First-principles data

[DFT (PBE)] Hf₂CN (space group P4/mmm, no. 123): volume per atom = 12.2 Å3/atom
[LAK] cubic Mg₂Si, +1.5% axial strain in the [001] direction: volume per atom = 21.2 Å3/atom [measured: unstrained Mg2Si (Fm-3m): volume 21.22 Å³/atom (diffraction)]